## Nb3Mn6GaGe2 (Immm)
DFT (r2SCAN) results
volume: 15 Å³/atom

## NbPdS3 (C2/c)
r2SCAN+rVV10 results
calculated band gap: 0.0 eV

## Ba2Mg3O5 (Pmmm, #47)
DFT (r2SCAN) results
energy of formation: -2.8 eV/atom

## Y5Bi3 (P63/mcm)
r2SCAN+rVV10 results
density: 7.73 g/cm³
energy above competing phases: -11 meV/atom
cohesive energy: 4.56 eV/atom
states at Fermi level: 0.61 per eV per atom

## LuMg(NO3)5 (P1), (1-11) surface
DFT (r2SCAN) results
surface energy: 0.2 J/m2

## ZnAl2Se4 (P-42c, #112)
DFT (r2SCAN) results
electronic permittivity by r2SCAN: 4.81

## KAl2SbO6 (C2/m, #12), spin-unpolarized
DFT (r2SCAN) results
energy of formation: -2.5 eV/atom

## ordered AlGe0.5Si0.5Te3 (P-1, #2)
r2SCAN+rVV10 results
volume: 29 Å³/atom

## Bi2O3 (P-3m1, #164)
DD-r2SCANH with spin-orbit coupling results
calculated band gap: 1.9 eV
experiment: Bi2O3 (P21/c): band gap 2.8 eV (approximate)

## NiCr3O6 (P-1, #2)
r2SCAN+U results
energy of formation: -2.0 eV/atom

## spinel CoCr2O4, double counting: following, bands: pbesol, kelvin: 600
PBEsol+DMFT at 600 K, paramagnetic results
gap of the paramagnet by DMFT: 2.8 eV
paramagnet's largest lasting local moment along one axis by DMFT: 2.92 μB
largest instantaneous local moment along one axis by DMFT: 3.06 μB
experiment: CoCr2O4 (Fd-3m): band gap 2.5 eV (single crystal, 10 K, optical conductivity onset from reflectivity)

## CuGaCrO4 (Imma, #74)
r2SCAN+U results
volume: 10 Å³/atom

## (100)-oriented R-MnO2 surface
r2SCAN+U results
ionization energy: 7.5 eV

## ZrFeP (P-62m)
DFT (r2SCAN) results
net moment: 0.0 μB/atom

## Pt2GaB2 (R-3)
DFT (r2SCAN) results
density: 12.68 g/cm³
energy above competing phases: 168 meV/atom
cohesive energy: 5.52 eV/atom
states at Fermi level: 0.30 per eV per atom

## Sr2RuO5 (C2/c, #15)
DFT (r2SCAN) results
calculated band gap: 0.2 eV

## Ta3N3SeS2 (P-31m, #162)
B3LYP results
calculated least direct gap: 1.70 eV
calculated band gap with spin-orbit coupling: 1.54 eV
density: 5.23 g/cm³
energy above competing phases: -2 meV/atom

## YBiIrSe5 (C2/m)
r2SCAN+rVV10 results
density: 7.76 g/cm³
energy above competing phases: 133 meV/atom
cohesive energy: 4.34 eV/atom

## MnFe2Pt (P4/mmm, #123)
DFT (r2SCAN) results
bulk modulus: 159 GPa

## NbRh3Bi12 (R-3, #148)
DFT (r2SCAN) results
bulk modulus: 72 GPa

## CuCoB2O5 (P21/c, #14)
r2SCAN+U results
largest atomic moment: 2.55 μB
lead of parallel spins over the best other order: -15 meV per magnetic atom

## Y3Ni6N (Immm, #71)
DFT (r2SCAN) results
energy of formation: -0.4 eV/atom

## (100)-oriented TcTe2O6 surface (Pmmn, #59)
DFT (r2SCAN) results
surface energy: 0.2 J/m2

## Co3O2F4 (P42/mnm)
DFT (r2SCAN) results
density: 4.97 g/cm³
cohesive energy: 4.44 eV/atom

## CsBiSe2 (R-3m, #166)
r2SCAN+rVV10 results
density: 6.19 g/cm³
energy above competing phases: -27 meV/atom
cohesive energy: 3.11 eV/atom

## (11-20)-oriented ordered HfNbMn3Ga0.5Al0.5 surface (P3m1, #156)
DFT (r2SCAN) results
surface energy: 2.1 J/m2

## Cu2AuAsS4 (I-42m, #121)
r2SCAN+rVV10 results
density: 5.75 g/cm³
energy above competing phases: 100 meV/atom
cohesive energy: 3.58 eV/atom

## Sr3Sn2S7 (Pbam, #55)
r2SCAN+rVV10 results
net moment: 0.0 μB/atom

## MnSe2 (Pnnm)
hybrid DFT (HSE06) results
calculated least direct gap: 0.76 eV

## Ba2NiPdNH (Pmmm, #47)
DFT (r2SCAN) results
net moment: 0.0 μB/atom

## SrTaCu2As3 (Pnma)
DFT (r2SCAN) results
net moment: 0.0 μB/atom

## Nb3N4 (Cmcm, #63), spin-unpolarized
DFT (r2SCAN) results
density: 6.92 g/cm³
cohesive energy: 6.69 eV/atom
states at Fermi level: 0.216 per eV per atom